Al1 Ga5 N6 (Pm, monoclinic), neutral gallium-site vacancy (V_Ga) (site 1 of 5), periodic cell with 24 atoms; DFT-PBEsol; net spin moment of the cell 2.969 μB; largest spin moment on one atom 0.555 μB
PuCo2 (Fd-3m); DFT-PBEsol (remark: doubtful); density of states within about 0.4 eV of the Fermi level 2.264 states/eV per atom; spin polarisation near the Fermi level 72.19 %; largest spin moment on one atom 4.479 μB
Ag2 Nb1 Pd9 (P4/mmm, tetragonal), neutral silver-on-palladium antisite (Ag_Pd) (site 2 of 4), periodic cell with 24 atoms; DFT-r2SCAN; density of states within about 0.4 eV of the Fermi level 0.687 states/eV per atom
In3Al2P3Sb2 (Cm), (010) surface, 6.3 Å film; DFT-PBEsol; electron affinity 4.82 eV
Cs1 H4 K1 Pd1 (I-4m2, tetragonal), strontium replacing cesium (Sr_Cs), 1 in every 4 substituted; MS1 (remark: doubtful: it includes the strain energy of another functional's geometry); substitution energy -0.50 eV
ordered Ga0.4Al0.6As0.4Sb0.6 (R3m, rhombohedral); HISS; theoretical widest gap near the Fermi level 0.762 eV; theoretical gap between filled and empty levels 0.762 eV
Ni5Zn2As (I4/mmm), (100) surface, 9.0 Å film; r2SCAN+rVV10; density of states within about 0.2 eV of the Fermi level 0.805 states/eV per atom
Cu1 Ga1 Hg2 Te4 (I-42m, tetragonal); DFT-r2SCAN; volume 31.2 Å³ per atom
Cl2 I2 Zr1 (P2/c, monoclinic), neutral interstitial copper atom (Cu_i), supercell size: 30 atoms, reference: pure elements; N12 (remark: doubtful: it includes the strain energy of another functional's geometry); formation energy 0.98 eV
Sn2 Sr1 Zn1 (P2_1/m, monoclinic); DFT-PBEsol; lowest optical phonon at the zone centre (negative if imaginary) 51.77 cm⁻¹
Ca5 Pd2 (C2/c, monoclinic), (001) slab, 3.8 Å thick film; r2SCAN+D3(BJ)-ATM; theoretical band gap 0.00 eV
Na1 O5 P1 Te1 (P-1, triclinic); DFT-HSE06; theoretical band gap 5.23 eV [expt.: band gap = 3.83 eV (powder, 298 K, UV-vis-NIR diffuse reflectance)]